Computed values

In₄GaP₃As₂ (R3m) by GFN1-xTB (tight binding) (remark: without LO-TO splitting) -> highest zone-center phonon 360 cm-1
ScInN₂ (Pmn2₁), +0.8% uniaxial strain along [001] by r²SCAN+D3(BJ) (remark: without LO-TO splitting) -> highest zone-center phonon 633 cm-1
PbTi₂HfO₆ (P4/mmm) by SevenNet-0 (machine-learned potential) (remark: without LO-TO splitting) -> highest zone-center phonon 762 cm-1
SnSiGe₂ (I4̄2d), -3% biaxial strain in the (001) plane, other dimensions held by PET-MAD-S 1.6 (machine-learned potential) (remark: without LO-TO splitting) -> highest zone-center phonon 420 cm-1
InCuS (Cmme) by PBE (remark: without LO-TO splitting) -> highest zone-center phonon 398 cm-1
B2 LiHg, on the lattice of LiIn by MACE-MPA-0 (machine-learned potential) (remark: without LO-TO splitting) -> highest zone-center phonon 226 cm-1
Sr2Zn3As2O2 (I4/mmm) by SevenNet-0 (machine-learned potential) (remark: without LO-TO splitting) -> highest zone-center phonon 431 cm-1
ZrSiO4 (Cmmm) by rigid-ion Morse (force field) (remark: without LO-TO splitting) -> highest zone-center phonon 978 cm-1 [experiment: ZrSiO4 (zircon, tetragonal, I41/amd): highest zone-centre phonon 1008 cm⁻¹ (Raman spectroscopy)]